DFT results

At the WC level, the (110) surface of Ru2GaAl [P4/mmm] (4.2 Å film) shows a density of states within about 0.2 eV of the Fermi level of 1.591 states/eV per atom.
At the DFT-PBEsol level, the (110) face of TlNaGeF6 [No. 216] (11.7 Å film) shows a surface energy of 0.23 J/m².
At the SevenNet-l3i5 (machine-learned potential) level, Ni2Fe [No. 139] shows a bulk modulus of 222 GPa.
At the PET-OMat-S (machine-learned potential) level, a neutral H vacancy in ε-HfH2 [I4/mmm] (24-atom cell, H-rich) shows a formation energy of 0.72 eV.
At the HSE06@PBE level, the (100) face of matlockite (PbFCl) (8.1 Å film) shows an electron affinity of 2.58 eV.
At the DFT-PBE level, Al4Ni2TaTi [No. 25] shows a volume of 14.7 Å³ per atom.
At the HSE06@PBE level, the (100) face of disilver selenide [No. 63] (9.2 Å film) shows a calculated band gap of 2.12 eV. Measurements on bulk Ag2Se (P212121) find a band gap of 0.2 eV (polycrystal).
At the DFT-PBEsol level, Sc2TiRu3 [P-3m1] shows a density of 8.010 g/cm³, a mean distance to the nearest neighbour of 2.670 Å, a lattice constant a of 4.410 Å, a lattice constant c of 5.428 Å, a mean distance from Sc to its 8 nearest neighbours of 2.712 Å and a mean distance from Ti to its 8 nearest neighbours of 2.692 Å.
According to DFT-r2SCAN, the point defect N_C in zincblende carborundum (1 in 16) has a calculated widest gap near the Fermi level of 1.540 eV and a calculated gap between filled and empty levels of 0.000 eV. Measurements on undoped SiC (3C, F-43m) find a band gap of 2.36 eV (298 K).
According to DFT-r2SCAN, CuTh2 [No. 140] has a density of states within about 0.2 eV of the Fermi level of 1.060 states/eV per atom.
At the DFT-PBEsol level, WTi [No. 65] shows a volume of 15.6 Å³ per atom.
At the DFT-PBEsol level, the (110) face of NiPtCo [No. 107] (3.7 Å film) shows a density of states within about 0.2 eV of the Fermi level of 1.461 states/eV per atom, a spin polarisation near the Fermi level of -69.64 % and a largest spin moment on one atom of 1.980 μB.
According to RPBE, the (10-10) face of ordered Mg0.5Cd0.5Se [No. 186] (11.2 Å film) has an electron affinity of 4.27 eV.
According to r2SCAN+rVV10, InAl2Ga3N6 [No. 157] has a formation energy of -0.93 eV per atom.
According to DFT-PBEsol, titanium orthosilicate [No. 4] has a shortest distance between two atoms of 1.625 Å.
According to DFT-HSE06, the point defect Si_Sb (site 1 of 2) in ordered Ga0.2Al0.8As0.6Sb0.4 [No. 8] (1 in 6) (remark: doubtful) has a net spin moment of the cell of 0.000 μB and a largest spin moment on one atom of 0.040 μB.
At the DFT-PBE level, the (001) surface of B20 RuGe [P213] (4.9 Å film) shows a work function of 4.69 eV.
According to DFT-PBEsol, the (110) face of zincblende cadmium(II) selenide [No. 216] (13.2 Å film) has a calculated smallest direct gap of 1.042 eV. In the lab, bulk CdSe (zincblende, F-43m) shows a band gap of 1.7 eV (300 K).
According to DFT (LDA), Ni4AuCuSn2 [R-3m] has a density of states within about 0.4 eV of the Fermi level of 0.542 states/eV per atom.
At the DFT-r2SCAN level, the (10-10) face of NbMnC2 [No. 194] (12.2 Å film) (remark: doubtful) shows a density of states within about 0.2 eV of the Fermi level of 0.475 states/eV per atom.
According to DFT-PBEsol, the (010) face of ordered WSi1.5Ge0.5 [No. 38] (4.6 Å film) (remark: doubtful) has a density of states within about 0.2 eV of the Fermi level of 0.847 states/eV per atom.
According to PBE+D3, the point defect N_O (next to 3 Ca and 3 Sr) in CaSr2O3 [No. 164] (under -2.4% of biaxial strain in the (0001) plane ({111} on the underlying cubic axes), 1 in 12) has a calculated widest gap near the Fermi level of 2.409 eV and a calculated gap between filled and empty levels of 0.000 eV.
According to PBE+D3(BJ), a two-dimensional crystal of ordered Hf0.5Zr0.5SeTe [No. 12] (2 layers) has a mean distance to the nearest neighbour of 2.743 Å, a height between the outermost atoms of 10.24 Å and a mean spacing of the layers of 6.457 Å.
According to DFT-HSE06, the neutral point defect v_Ga in ordered CuGa0.5In0.5O2 [No. 164] (32-atom cell) (remark: doubtful) has a calculated widest gap near the Fermi level of 0.453 eV.
At the DFT-PBE level, the point defect S_Sb (site 3 of 3) in ordered AlAs0.25Sb0.75 [No. 160] (under +3% of biaxial strain in the (0001) plane ({111} on the underlying cubic axes), 1 in 12) shows a calculated widest gap near the Fermi level of 0.246 eV and a calculated gap between filled and empty levels of 0.000 eV.
At the DFT (LDA) level, the (010) face of SnPb4S5 [No. 71] (8.7 Å film) shows an electron affinity of 3.81 eV.
According to DFT-r2SCAN, ordered TlSe0.75S0.25 [No. 42] has a mean distance from S to its 2 nearest neighbours of 2.584 Å.
According to DFT-PBEsol, the (0001) face of ilmenite-type lithium metaniobate (14.2 Å film) has an electron affinity of 2.75 eV. In the lab, LiNbO3 (R3c) shows an electron affinity of 1.5 eV.
According to B3LYP+D4, In6AsP2Sb3 [No. 157] has a calculated band gap of 0.00 eV.
According to DFT-PBEsol, GeC3Si6 [No. 8] has a density of states within about 0.4 eV of the Fermi level of 0.131 states/eV per atom.
According to PBE+D3(BJ), the neutral point defect v_Ga (next to 1 Ga and 3 S) in ordered GaSe0.5S0.5 [No. 187] (32-atom cell, from the pure elements) has a formation energy of 3.24 eV.
According to PET-OMAD-S (machine-learned potential), the (11-20) face of TiZrC [No. 160] (4.8 Å film) has a surface energy of 2.50 J/m².